NbSiC2 [R3m]; PET-OMat-S (machine-learned potential); polycrystalline shear modulus in the Voigt-Reuss-Hill approximation 78.80 GPa; VRH-averaged elastic modulus E 206.9 GPa; elastic stiffness coefficient c11 323.8 GPa; elastic stiffness coefficient c12 107.3 GPa; elastic stiffness coefficient c13 105.2 GPa; elastic stiffness coefficient c33 381.1 GPa
GeTe, gallium-on-germanium substitution (Ga_Ge) in a sheet, 5.56% Ga substitution; DFT (PBE); work function φ 4.07 eV
Ga4SbAs3 [P-43m], neutral gallium-on-antimony antisite defect (Ga_Sb), pure-element reservoirs, 32-atom supercell; DFT (PBEsol); E_f 1.50 eV
HfSi (11-20) surface [P63/mmc], film thickness 7.5 Å; DFT (PBEsol) (remark: doubtful); near-Fermi-level density of states (DOS, window half-width ≈ 0.2 eV) 0.425 states/eV per atom
S [P3121], with +1.5% equibiaxial strain applied parallel to (0001); DFT (LDA); a 4.392 Å; unit-cell edge length c 4.349 Å
NbMoS4 [Pmma], tantalum-on-niobium substitution (Ta_Nb), sublattice concentration 1/4; PBE+D3(BJ); energy of substitution 0.00 eV
Al3GaAs4 [P-43m], zinc-on-gallium substitution (Zn_Ga), sublattice concentration 1/4; DFT (PBEsol); energy of substitution 0.84 eV
SnWS3Se [P3m1], bismuth-on-selenium substitution (Bi_Se), -1% biaxial strain in the (0001) plane, 1/4 doping; DFT (LDA) (remark: doubtful: it includes the strain energy of another functional's geometry); energy of substitution 1.90 eV
D019 Ti3Ga (0001) surface [P63/mmc], film thickness 11.5 Å; DFT (r2SCAN); mean nearest-neighbour distance 2.779 Å; height difference between the highest and lowest nuclei in the film 9.175 Å; minimum distance between any two atoms 2.766 Å
Cr2S3 [R-3], neutral chromium monovacancy (V_Cr) (site 3 of 3), periodic cell with 30 atoms; r2SCAN+rVV10 (remark: doubtful: the moment doesn't fit the electron count, so bands are partly filled on this k-mesh); total spin moment per cell 1.586 Bohr magnetons; largest on-site spin moment 2.445 Bohr magnetons
ScZn2 [I41/amd], (001) surface, 17.7 Å film; DFT (LDA); near-Fermi-level density of states (DOS, window half-width ≈ 0.2 eV) 0.753 states/eV per atom
Sc2Ni2Sn (100) surface [P4/mbm], film thickness 3.6 Å; DFT (PBE); mean nearest-neighbour distance 2.518 Å; height difference between the highest and lowest nuclei in the film 2.189 Å; minimum distance between any two atoms 2.491 Å
B2 NiAl (110) surface [Pm-3m], film thickness 12.1 Å; EAM (force field) (remark: doubtful: this method may have relaxed the cell to another structure than the given one); γ_surf 1.07 J m⁻²
ScFeCl6, sheet; DFT (PBE) (remark: doubtful); work function φ 6.47 eV
wurtzite ZnSe (10-10) surface, film thickness 10.3 Å; DFT (PBE); electron affinity (EA) 3.84 eV; vs experiment: ZnSe (F-43m): electron affinity 4.09 eV (300 K)
Eu4Se3S [Pm-3m]; DFT (PBE); largest on-site spin moment 7.035 Bohr magnetons
GaAl3O6 [R3]; DFT (PBEsol); a 4.832 Å; unit-cell edge length c 13.12 Å
AlH3 (11-20) surface [R-3c], film thickness 4.5 Å; revPBE+D3(BJ) (remark: doubtful: it includes the strain energy of another functional's geometry); γ_surf 0.81 J m⁻²
B3As2Sb [P3m1], neutral arsenic monovacancy (V_As) (site 1 of 2), periodic cell with 24 atoms; hybrid DFT (HSE06); calculated largest eigenvalue gap in the neighborhood of the Fermi level 1.566 eV; calculated gap between the highest occupied and lowest unoccupied levels 1.566 eV; total spin moment per cell 1 Bohr magnetons; largest on-site spin moment 0.329 Bohr magnetons
InAlPAs [P3m1]; DFT (PBEsol); calculated largest eigenvalue gap in the neighborhood of the Fermi level 0.670 eV; calculated gap between the highest occupied and lowest unoccupied levels 0.670 eV
Sb2Se3 [Pnma], isolated sheet, 2L; DFT (LDA); electron effective mass m* 0.19 m_0
SnGeO4 (001) surface [P-421m], film thickness 12.2 Å; DFT (PBEsol); IP 5.91 eV
ZrTaC2 (11-20) surface [R-3m], film thickness 4.8 Å; DFT (PBEsol); work function φ 3.82 eV
La2FeAlO6 [R-3]; PBEsol+U; largest on-site spin moment 3.865 Bohr magnetons
FeCoPd (100) surface [I4mm], film thickness 7.0 Å; AM05; work function φ 3.99 eV
In4TeSeS2 [P3m1], neutral tellurium monovacancy (V_Te), biaxially strained by -1.5% in the (0001) plane (ordered-cell indices), supercell of 32 atoms; PBE+D3(BJ); average displacement of first-nearest-neighbor atoms away from the defect site -0.344 Å; maximum host-atom displacement 0.361 Å
rutile-type NiF2; LDA+U; largest on-site spin moment 1.757 Bohr magnetons; vs experiment: ordered moment 2 μB (rutile, for Ni)
Li3Pb [Fm-3m], neutral lithium-on-lead antisite defect (Li_Pb), Pb-rich limit, 32-atom supercell; PET-OMAD-S (machine-learned potential); E_f 1.44 eV
Hg4Te3Se [P-43m], arsenic-on-selenium substitution (As_Se), sublattice concentration 1/4; PET-OMAD-S (machine-learned potential); energy of substitution 0.89 eV
Sb2SeTe2 [R3m], sheet, 3 layers; DFT (LDA) (remark: doubtful: the gap is so narrow that the bands may be crossed or inverted); calculated band-gap energy 0.14 eV; vs experiment: bulk Sb2SeTe2 (alloy, R-3m): band gap 0.24 eV (300 K, infrared transmission)
thortveitite-type Cu2P2O7 (110) surface, film thickness 5.2 Å; DFT (r2SCAN); calculated band-gap energy 0.97 eV
SrHBr (100) surface [P4/nmm], film thickness 12.5 Å; PW91 (remark: doubtful: it includes the strain energy of another functional's geometry); γ_surf 0.42 J m⁻²